Computed values

ScZr₁₂Al₃ (No. 123) by r2SCAN meta-GGA => orbital-resolved DOS at EF for Sc 3d (eV⁻¹ per Sc atom) 0.95, orbital-resolved DOS at EF for Zr 4d (eV⁻¹ per Zr atom) 1.02, orbital-resolved DOS at EF for Al 3p (eV⁻¹ per Al atom) 0.32
Pt₂AuZn₆ (No. 12) by r2SCAN meta-GGA => ρλ product along the least favorable axis 14.6 ×10⁻¹⁶ Ω m²
SrMnRhO₆ (No. 149) by r2SCAN meta-GGA => minimum Mn–O interatomic distance 1.87 angstrom, minimum Rh–O interatomic distance 1.92 angstrom, minimum Sr–O interatomic distance 2.51 angstrom
Ho7FeI12 (R-3) by r²SCAN+rVV10 => heat of formation -1.35 eV atom⁻¹
YMgIn₂ (No. 123) by r2SCAN meta-GGA => average Bader volume of Y 17.9 Å^3, average Bader volume of Mg 9.0 Å^3, average Bader volume of In 34.5 Å^3
Gd₂Te₄SO₁₄ (No. 2) by r2SCAN meta-GGA => electron effective mass mn* (density of states) 3.5 m0, effective density of states for electrons at T = 300 K 1.6e+20 cm⁻³, energy separation to the next conduction band of the same spin 0.11 eV, absolute energy difference between the majority- and minority-spin conduction band edges 0.02 eV, hole effective mass mh* 6.1 m0, density-of-states mass md* for holes 7.7 m0
FeNiRh6 (P4/mmm) by r2SCAN meta-GGA => volume per atom 13.3 Å³ per atom
CaCuO2 (Cmmm) by r²SCAN+U => Cu 3d PDOS per atom integrated over occupied states 9.3, occupied Cu 3d band center relative to the valence band maximum -3.97 eV, O 2p PDOS per atom integrated over occupied states 5.3, occupied O 2p band center relative to the valence band maximum -2.61 eV
PdIn6Ga2O8 (Fm-3m) by r2SCAN meta-GGA => G-modulus 58.3 GPa, modulus of elasticity 153 GPa, Poisson's ratio σ 0.32, D_calc 7.04 g/cc, bulk modulus (K) 139 GPa, universal anisotropic index 0.57
RbAmGeS₄ (No. 4) by r²SCAN+rVV10 => magnetic polarization J 0.38 T
MoNi₄Rh (No. 216) by r2SCAN meta-GGA => volume-normalised absorption cross-section of a small spherical particle in water over 400–700 nm 9.7 μm²/μm³, volume-normalised absorption cross-section of a small spherical particle in water over 700–1350 nm 2.1 μm²/μm³
KLiSbCl6 (P-31c) by HSE06 hybrid DFT => size of the largest magnetic moment inside any antimony atomic sphere 0.19 Bohr magnetons, size of the largest magnetic moment inside any chlorine atomic sphere 0.11 Bohr magnetons
triiron silicide (No. 223) by r2SCAN meta-GGA => 450 nm reflectance 64 %, 550 nm reflectance 60 %, 633 nm reflectance 58 %, 650 nm reflectance 58 %
AgInSnS₄ (No. 74) by r2SCAN meta-GGA => me* 0.19 m0
CsPbPuCl6 (C2) by r²SCAN+U => magnetic polarization J 0.16 T
FeIn₃ (No. 136) by r2SCAN meta-GGA => heat of formation 0.06 eV atom⁻¹
Y₂Cu₃ZnAl₄ (No. 115) by r2SCAN meta-GGA => λ_dip (reflectance) 580 nm, R at the reflectance dip 35 %
La₃Co₇Pd₂ (No. 166) by r2SCAN meta-GGA => EFG tensor eigenvalue Vzz for Pd -9.72 ×10²¹ V/m², asymmetry parameter of the electric field gradient at Pd 0.00, size of the Pd NMR quadrupolar coupling CQ 155 MHz, highest Pd NQR frequency 46.6 MHz
Cs2Pb(OH)6 (R-3) by r2SCAN meta-GGA => Cs 5p PDOS per atom integrated over occupied states 5.9, occupied Cs 5p band center relative to the valence band maximum -5.85 eV, Pb 6s PDOS per atom integrated over occupied states 1.0, occupied Pb 6s band center relative to the valence band maximum -6.83 eV, Pb 6p PDOS per atom integrated over occupied states 1.0, occupied Pb 6p band center relative to the valence band maximum -3.28 eV
C2H3Cl3GaN (Pnma) by r²SCAN+rVV10 => EFG tensor eigenvalue Vzz for Ga 4.93 ×10²¹ V/m², asymmetry parameter of the electric field gradient at Ga 0.03, size of the Ga NMR quadrupolar coupling CQ 20.4 MHz, highest Ga NQR frequency 10.2 MHz, EFG tensor eigenvalue Vzz for N -2.81 ×10²¹ V/m², asymmetry parameter of the electric field gradient at N 0.00
rhombohedral CoZrF6 (R-3) by HSE06 hybrid DFT => calculated smallest valence-to-conduction band separation at the same k-point 5.19 eV
MnCrSbF₆ (No. 15), Sb-121 Mossbauer data by r2SCAN meta-GGA => quadrupole coupling eQV_zz at the Sb site 35.98 mm/s, EFG tensor eigenvalue Vzz for Sb -82.1 ×10²¹ V/m², asymmetry parameter of the electric field gradient at Sb 0.16
antiperovskite Co₃InN by r2SCAN meta-GGA => average Bader volume of Co 10.8 Å^3, average Bader volume of In 15.3 Å^3, average Bader volume of N 8.2 Å^3
RbTl₂USe₄ (No. 10) by HSE06 hybrid DFT => calculated energy gap 1.08 eV
Na₃InBi₂ (No. 14) by r²SCAN+rVV10 => volume per atom 29.7 Å³ per atom [experiment: volume 30.25 Å³/atom (diffraction)]
AgICl₂ (No. 12) by r²SCAN+rVV10 => EFG tensor eigenvalue Vzz for Ag 3.90 ×10²¹ V/m², asymmetry parameter of the electric field gradient at Ag 0.60, EFG tensor eigenvalue Vzz for I 191 ×10²¹ V/m², asymmetry parameter of the electric field gradient at I 0.02, size of the I NMR quadrupolar coupling CQ 3169 MHz, highest I NQR frequency 951 MHz
YAuTe₂ (No. 113) by r²SCAN+rVV10 => conduction-band effective mass parallel to the ab plane 0.21 m0, electron effective mass along [001] 0.76 m0
C₃₄H₄₂Si₄ (No. 2) by r²SCAN+rVV10 => Si 3p PDOS per atom integrated over occupied states 1.9, occupied Si 3p band center relative to the valence band maximum -5.52 eV, C 2p PDOS per atom integrated over occupied states 3.3, occupied C 2p band center relative to the valence band maximum -4.96 eV, H 1s PDOS per atom integrated over occupied states 0.6, occupied H 1s band center relative to the valence band maximum -5.12 eV
Mg₂Pd₆Ag (No. 136) by r2SCAN meta-GGA => orbital-resolved DOS at EF for Pd 4d (eV⁻¹ per Pd atom) 0.43, orbital-resolved DOS at EF for Ag 4d (eV⁻¹ per Ag atom) 0.040
Pd₅Pt₅Al₂ (No. 12) by r2SCAN meta-GGA => real relative permittivity (n² − k²) at 633 nm -13, imaginary part of the relative permittivity at 633 nm 20
Ra₂NdPtO₆ (No. 225) by r2SCAN meta-GGA => heat of formation -2.36 eV atom⁻¹
CuSbS2 (P-1) by r²SCAN+rVV10 shifted to the HSE06 gap => refractive index n (λ → ∞) 3.27, optical permittivity ε_opt 10.7, RI at 589 nm 4.12, optical anisotropy Δn in the long-wavelength limit 0.859, double refraction for 589 nm light 1.980, direct absorption onset at α = 1 μm⁻¹ 1.38 eV